Calculated properties

tetragonal Nb-Ru-Co compound Nb₂RuCo in P4/mmm was studied in PET-OMat-S (machine-learned potential), where its V/N equals 15 Å3/atom.

Within LDA, hexagonal Li₃P (under 3 GPa) is found to have a V/N of 13 Å3/atom. In the lab, Li3P (P63/mmc) at ambient pressure shows a volume of 14.63 Å³/atom (167 K, diffraction).